cubic perovskite calcium metastannate (space group Pm3̄m) by PW91 → mean atomic volume 13.4 Å3/atom; vs expt.: volume 10.97 Å³/atom (diffraction)
VCo₃GeSi₃ (space group R3) by DFT (PBE) → mean atomic volume 12.1 Å3/atom
alpha′-Ag3In (space group Pm-3m) by r2SCAN meta-GGA → mean atomic volume 18.4 Å3/atom; vs expt.: volume 17.79 Å³/atom (diffraction)
Sn₂Si₃ (space group Cm), biaxially strained by +2% in the (001) plane by r2SCAN meta-GGA → mean atomic volume 26.1 Å3/atom
Ag₃In₃AuSb (space group Pmm2) by PET-OMAD-S (machine-learned potential) → mean atomic volume 21.0 Å3/atom
Na₄ReN₂S (space group P4/mmm) by MACE-MPA-0 (machine-learned potential) → mean atomic volume 17.8 Å3/atom
Li2KInF6 (space group Fm-3m) by r2SCAN meta-GGA → mean atomic volume 18.1 Å3/atom
CrPdOSe (space group Pm), +3% [100] uniaxial strain by DFT-LDA → mean atomic volume 13.7 Å3/atom